Simulation summary

compound; space group; method; volume [Å³/atom]; measured
PdAs3; No. 204; r²SCAN; 20.5; -
FeV4S8; F-43m; r²SCAN; 17.9; -
Na2MgTe2; Cmc21; r²SCAN; 30.5; -
half-Heusler LiCdSb; -; r²SCAN; 24.9; -
GaSbTe; No. 166; r²SCAN+rVV10; 32.1; -
BaTeF6; No. 148; r²SCAN+rVV10; 14.8; BaTeF6 (Fdd2): volume = 16.11 Å³/atom (diffraction)
W3MoOs4; Pmm2; r²SCAN; 14.9; -
PdIBr; No. 148; r²SCAN; 35.1; -
3R-copper scandium oxide; -; r²SCANh; 12.7; volume = 12.75 Å³/atom (diffraction)
La4MgRu; F-43m; r²SCAN; 30.6; -
ZnZr2WO8; I-42m; PBEsol; 10.7; -
Sr3Sn2O5S2; No. 139; r²SCAN+rVV10; 16.4; -
AgZnSbTe4; No. 82; r²SCAN; 34.1; -
Mg3TiO4; No. 221; r²SCAN; 9.7; -
SrNiO2; No. 63; r²SCAN; 13.8; volume = 14.34 Å³/atom (diffraction)
nitrogen(III) fluoride; No. 203; r²SCAN+rVV10; 16.2; -